Formula; Space group; Case; Functional; Remark; Result; lab value
In2GaAlO6; #146; -; PBEsol+D3(BJ); doubtful: it includes the strain energy of another functional's geometry; formation energy per atom -2.1 eV atom⁻¹; -
wurtzite CdS; P63mc; (11-20) surface, 8.3 Å film; BLYP; -; IP 5.9 eV; CdS (P63mc): ionisation energy 7.26 eV (photoemission)
CoTe(10-10); #194; 6.7 Å film; PBEsol; -; mean density of states in a window of roughly ±0.2 eV centred on EF 0.915 states/eV per atom; -
Bi2GeO5; #36; substitutional silicon impurity at the germanium site, 1 in 4; r2SCAN; -; "theoretical largest energy gap near the Fermi level 3.107 eV; theoretical highest occupied to lowest unoccupied eigenvalue gap 3.107 eV"; Bi2GeO5 (orthorhombic, Cmc21): optical gap 3.35 eV (powder, nanostructure, from absorption edge near 370 nm, nanosheet microflowers, UV-vis diffuse reflectance)
ordered W0.5Mo0.5(100); #65; 7.9 Å film; rev-vdW-DF2; -; work function 4.3 eV; -
NbMo2TaS8; #187; neutral sulfur on the molybdenum site, 36-atom cell, from the pure elements; r2SCAN; doubtful: it includes the strain energy of another functional's geometry; defect formation energy 6.1 eV; -
TiSnS4; #10; isolated sheet, 2 layers; rev-vdW-DF2; -; work function 6.5 eV; -
Al3InGa4As8; R3m; -; PBEsol; -; theoretical band gap 0.5 eV; -